Computed values

formula  space group  system  theory  calculated band gap [eV]  observed
LaF2I  No. 166  +1.5% (0001) biaxial strain  HSE06+D3  4.91  -
ordered Sr0.5Ca0.5F2  No. 123  ε_biax = -3% in the (001) plane, all other strains zero  DD-RSH-CAM  13.32  -
intermetallic Cs4RbKBi2  No. 174  -  HSE06  0.41  -
Ti2MnIr2PdSn2  No. 115  -  LDA  0.00  -
silver gold indium telluride AgAuIn2Te4  No. 82  -  r2SCAN0  1.25  -
BaAl2TiO6  P4/mmm  on the lattice of BaAl2HfO6  PBEsol  0.42  -
Hg2Cd4S3Se3  P3m1  -  HSE06  0.97  -
Li2ZnBr2I2  No. 1  ε_[010] = +2%, uniaxial  SG4  3.47  -
C4H10N2O4  No. 19  -0.5% (001) biaxial strain  EV93  4.82  unstrained C4H10N2O4 (P212121): optical gap = 5.1 eV (single crystal, UV-vis absorbance and diffuse reflectance edge)
magnesium silver tin telluride MgAg2SnTe4  No. 40  -  PBE0-1/3  1.96  -
strontium nickelate (SrNiO3)  No. 186  -2.25% (11-20) biaxial strain  WC  1.19  -
C6Cl2As2S4  No. 14  -  r2SCAN+D3(BJ)-ATM  0.00  -
dichlorodifluoromethane (CCl2F2)  No. 43  at 2 gigapascals  HSE06+D3  7.53  -
intermetallic Fe12Co3Ni  No. 221  -  AM05  0.00  -
TiWS2Se2  No. 164  +0.5% (0001) biaxial strain  HISS  0.00  -
fluorine (F)  No. 61  -  HSE06+D3(BJ)  5.77  -
D024 TiPt3  P63/mmc  +3.38% shear strain between [0001] and [11-20]  r²SCAN  0.00  -
PbHgSTe  R3m  at 0.5 GPa  HSE06  0.00  -
cobalt distannide (CoSn2)  No. 140  -0.8% (100) biaxial strain  PBEsol  0.00  -
zirconium tin sulfide ZrSn3S8  No. 156  -  r2SCAN+D3(BJ)  1.40  -
LaAlTeSe  No. 6  -  LDA  0.22  -
NaLiRaSnSe4  I-4  -  M06-2X  5.19  -
cobalt nickel indium antimonide CoNi2InSb  No. 187  -  HSE06  0.00  -
C12H4P2Se2  No. 2  -  GLLB-SC  1.35  -